Q: What does r²SCAN give for AuNiO2 (space group P63/mmc) (on the lattice of AuRhO2)?
A: The magnetization M is 0.3 Bohr magnetons per atom.

Q: What does HISS give for tetragonal CoPt4Ni (space group #123) (+0.75% uniaxial deformation along [100])?
A: The magnetization M is 0.8 Bohr magnetons per atom.

Task: estimate the TM result for Na2RuBr6 (space group R-3).
Answer: magnetization M 0.2 Bohr magnetons per atom

Task: estimate the r²SCAN result for Heusler Co2MnGa (space group #225) (+1.6% [110] uniaxial strain, lateral dimensions fixed).
Answer: magnetization M 1.1 Bohr magnetons per atom
Measurements on unstrained Co2MnGa (L21 full Heusler (Cu2MnAl type), Fm-3m) find a saturation moment per atom of 1.012 μB (magnetometry).

Task: estimate the HSE result for monoclinic Ir2CoNi (space group #12) (-0.75% uniaxial deformation along [100]).
Answer: magnetization M 1.1 Bohr magnetons per atom

Q: What does MVS give for rhombohedral NaFe2IO6 (space group #146)?
A: The magnetization M is 0.0 Bohr magnetons per atom.

Q: What does WC give for Sr2CoAuP2 (space group P-6m2) (remark: doubtful)?
A: The magnetization M is 0.2 Bohr magnetons per atom.

Task: estimate the GGA-PBEsol result for orthorhombic TaCo3 (space group #59).
Answer: magnetization M 0.4 Bohr magnetons per atom

Q: What does r²SCAN give for rhombohedral MnTiF6 (space group #148) (using the MnNiF6 cell parameters)?
A: The magnetization M is 0.6 Bohr magnetons per atom.

Q: What does mBEEF give for AcCuTeO6 (space group P312) (+2.4% shear strain between [11-20] and [0001])?
A: The magnetization M is 0.2 Bohr magnetons per atom.

Q: What does LDA give for 1T-VSe2?
A: The magnetization M is 0.1 Bohr magnetons per atom.

Q: What does PBEsol+SOC give for tetragonal SnMoO4 (space group #109) (remark: not the ground state)?
A: The magnetization M is 0.3 Bohr magnetons per atom.

Task: estimate the r²SCAN-L result for CoPt (space group Pmma).
Answer: magnetization M 1.2 Bohr magnetons per atom
As measured, CoPt (P4/mmm) has a saturation moment per atom of 1.2 μB (magnetization).

Q: What does PBEsol+SOC give for tetragonal SmIr2Ge2 (space group #139)?
A: The magnetization M is 1.1 Bohr magnetons per atom.

Q: What does GGA-PBEsol give for orthorhombic ScMnFe2Co2 (space group #44)?
A: The magnetization M is 1.7 Bohr magnetons per atom.

Q: What does GGA-PBEsol give for cubic Co3PtN (space group #221)?
A: The magnetization M is 1.0 Bohr magnetons per atom.